Simulation summary

fluorite-type mercury difluoride | GGA-PBE | average volume per atom 15.0 Å³ per atom [experiment: volume = 14.17 Å³/atom (diffraction)]
NiAs-type SnCu [P63/mmc] | vdW-DF-cx | lowest optical-branch frequency at the BZ center (negative for an imaginary mode) 112.8 cm⁻¹
marcasite-type iron diselenide, 6 GPa | GGA-PBEsol | distance from iron to the furthest atom in its first coordination sphere 2.316 Å | relative volume change -3.854 %
tetragonal Mo2TaTi [P4mm] | EAM (force field) | average volume per atom 16.5 Å³ per atom
orthorhombic GaSc2YN4 [Cmmm], lattice parameters set to YSc2InN4 values | PBE0 | calculated min. direct gap 2.317 eV
Ti2AlC MAX phase [P63/mmc], +2% biaxial strain in the (0001) plane, other dimensions held | LDA | electronic density of states near the Fermi level (within about 0.2 eV) 0.327 states/eV per atom | total energy per atom referenced to zero strain 12.20 meV atom⁻¹ | avg. in-plane stress (+ = tension) 7.362 GPa
Sm-type elemental lithium | LDA | ab-plane ρ × λ 9.135 10⁻¹⁶ Ω m² | out-of-plane (c-axis) ρλ product 9.438 10⁻¹⁶ Ω m²
rhombohedral calcium carbodiimide (CaCN2) [R-3m] | LDA | CBM effective mass 0.59 m0
cubic trilithium antimonide (Li3Sb) [Fm-3m], ε = +1.6% along [110], all other strain components zero | PBE0@PBE | calculated band gap 1.75 eV [experiment: unstrained Li3Sb (β, Fm-3m): band gap = 1.25 eV]
krutaite (copper diselenide) | PET-OMAD-S (machine-learned potential) | polycrystalline shear modulus in the Voigt-Reuss-Hill approximation 23.07 GPa | Young's modulus E in the Hill approximation 62.89 GPa | second-order elastic constant C11 98.95 GPa | second-order elastic constant C12 65.51 GPa | second-order elastic constant C44 28.61 GPa | Poisson's ratio (Hill) 0.363
cubic plumbous fluoride (PbF2) [Fm-3m] | GGA-PBE | CBM effective mass 0.68 m0
tetragonal SnHfC2 [P-4m2] | vdW-DF-cx | average volume per atom 16.2 Å³ per atom